DFT results

r2SCAN meta-GGA gives MgY2SiO6 (I4/m, No. 87) (remark: without LO-TO splitting) a highest-frequency Γ mode without LO–TO splitting of 814 1/cm.
DFT (PBEsol) gives Zr2NbMoN4 (Pmm2) (remark: without LO-TO splitting) a highest-frequency Γ mode without LO–TO splitting of 667 1/cm.
r2SCAN meta-GGA gives BaCuSnSb (Cmcm) (remark: without LO-TO splitting) a highest-frequency Γ mode without LO–TO splitting of 160 1/cm.
DFT (PBEsol) predicts that magnesium metavanadate (C2/m, No. 12) (under 4 GPa pressure) (remark: without LO-TO splitting) has a highest-frequency Γ mode without LO–TO splitting of 928 1/cm. In the lab, MgV2O6 (C2/m) at ambient pressure shows a highest zone-centre phonon of 925 cm⁻¹ (powder, Raman).
HSE06 hybrid DFT predicts that tetragonal hafnium dioxide (+1.8% [001]/[110] shear strain) (remark: without LO-TO splitting) has a highest-frequency Γ mode without LO–TO splitting of 676 1/cm. In the lab, unstrained HfO2 (monoclinic, P21/c) shows a highest zone-centre phonon of 774 cm⁻¹ (highest Raman-active mode, Raman spectroscopy).
r²SCAN+D3(BJ)-ATM gives Ba2AuO2Br (R-3m, No. 166) (remark: without LO-TO splitting) a highest-frequency Γ mode without LO–TO splitting of 589 1/cm.
vdW-DF2 gives Cu2Si (Immm, No. 71) (remark: doubtful: it relaxed to a cell whose proportions differ from the given one's by over 8%; without LO-TO splitting) a highest-frequency Γ mode without LO–TO splitting of 255 1/cm.
HISS predicts that MgYPt2 (Fm-3m, No. 225) (remark: without LO-TO splitting) has a highest-frequency Γ mode without LO–TO splitting of 243 1/cm.
SevenNet-0 (machine-learned potential) gives ordered BaMg1.5Zn0.5 (R-3m, No. 166) (remark: without LO-TO splitting) a highest-frequency Γ mode without LO–TO splitting of 179 1/cm.
optPBE-vdW gives NbW (Fd-3m, No. 227) (remark: without LO-TO splitting) a highest-frequency Γ mode without LO–TO splitting of 244 1/cm.
SevenNet-0 (machine-learned potential) gives Co2FePd5 (I4/mmm, No. 139) (remark: without LO-TO splitting) a highest-frequency Γ mode without LO–TO splitting of 221 1/cm.
PET-MAD-S 1.6 (machine-learned potential) predicts that LiSrAs (P4/nmm, No. 129) (remark: without LO-TO splitting) has a highest-frequency Γ mode without LO–TO splitting of 381 1/cm.
HSE06 hybrid DFT gives HfFeGa5 (P4/mmm, No. 123) (-1.2% uniaxial deformation along [100]) (remark: without LO-TO splitting) a highest-frequency Γ mode without LO–TO splitting of 315 1/cm.
HSE06 hybrid DFT gives Ba2Ca2SiGeSe8 (Pm, No. 6) (at the lattice parameters of Ba2Ca2SiGeS8) (remark: without LO-TO splitting) a highest-frequency Γ mode without LO–TO splitting of 473 1/cm.
Stillinger-Weber (force field) predicts that ordered HgS0.5Te0.5 (P3m1, No. 156) (remark: without LO-TO splitting) has a highest-frequency Γ mode without LO–TO splitting of 330 1/cm.
DFT (PBEsol) gives Mg2CdZn2Se5 (I-4m2, No. 119) (at the lattice parameters of Mg2CdZn2S5) (remark: without LO-TO splitting) a highest-frequency Γ mode without LO–TO splitting of 392 1/cm.
DFT (PBEsol) predicts that K2NiF4-type dibarium stannate (biaxially strained by +0.8% in the (001) plane) (remark: without LO-TO splitting) has a highest-frequency Γ mode without LO–TO splitting of 571 1/cm.
MACE-MPA-0 (machine-learned potential) predicts that YGaCO (R-3m) (remark: without LO-TO splitting) has a highest-frequency Γ mode without LO–TO splitting of 560 1/cm.
MACE-MPA-0 (machine-learned potential) predicts that LaYSbTe (R3m) (remark: without LO-TO splitting) has a highest-frequency Γ mode without LO–TO splitting of 145 1/cm.
HSE06 hybrid DFT gives Ba2ScO3 (Immm, No. 71) (+0.75% uniaxial deformation along [001]) (remark: without LO-TO splitting) a highest-frequency Γ mode without LO–TO splitting of 455 1/cm.
MACE-MPA-0 (machine-learned potential) predicts that CsY2TlS4 (P-6m2, No. 187) (remark: without LO-TO splitting) has a highest-frequency Γ mode without LO–TO splitting of 305 1/cm.
HSE06 hybrid DFT gives Hf3TiGe2 (Fmm2) (remark: without LO-TO splitting) a highest-frequency Γ mode without LO–TO splitting of 272 1/cm.
HSE06 hybrid DFT gives SrNiSeO6 (P312, No. 149) (remark: without LO-TO splitting) a highest-frequency Γ mode without LO–TO splitting of 749 1/cm.
PET-MAD-S 1.6+D3(BJ) (machine-learned potential) gives Cd2Be3STe4 (R3m, No. 160) (remark: without LO-TO splitting) a highest-frequency Γ mode without LO–TO splitting of 493 1/cm.